Simulation summary

crystal  space group  case  method  result  lab value
PtPdSi₂  Pmc2₁, no. 26  -  PBE  density of states within about 0.2 eV of the Fermi energy 0.240 states/eV per atom  -
rock-salt HfC  Fm-3m  -  PBEsol  density of states within about 0.2 eV of the Fermi energy 0.143 states/eV per atom; shear modulus (VRH average) 193.0 GPa; modulus of elasticity (Hill average) 461.9 GPa; C11 550.4 GPa; C12 105.6 GPa; C44 175.5 GPa  shear modulus = 193 GPa (300 K), Young's modulus = 424 GPa (rock salt), C11 = 500 GPa, C12 = 114 GPa (B1 NaCl, 298 K), C44 = 180 GPa
CuTe  F4̄3m, no. 216  -  WC  density of states within about 0.2 eV of the Fermi energy 0.719 states/eV per atom; mean carrier speed at the Fermi energy 6.425 10⁵ m/s  -
Au₄InGe  R3, no. 146  -  r²SCAN  density of states within about 0.2 eV of the Fermi energy 0.340 states/eV per atom  -
CuCo2AlO4  C2/m  at 3 GPa  PBE  density of states within about 0.2 eV of the Fermi energy 0.328 states/eV per atom  -
MoTaSe4  P-6m2  -  rev-vdW-DF2  density of states within about 0.2 eV of the Fermi energy 0.437 states/eV per atom  -
MoAg  Cmmm, no. 65  (100) plane strained biaxially by -2.4%, remaining dimensions unchanged  PBE  density of states within about 0.2 eV of the Fermi energy 0.657 states/eV per atom; mean carrier speed at the Fermi energy 5.897 10⁵ m/s; total energy per atom referenced to zero strain 22.33 meV atom⁻¹; mean in-plane stress (negative in compression) -9.232 GPa  -
HfSnSe2Te2  Pm  +2.4% biaxial strain in the (100) plane  LDA  density of states within about 0.2 eV of the Fermi energy 0.337 states/eV per atom  -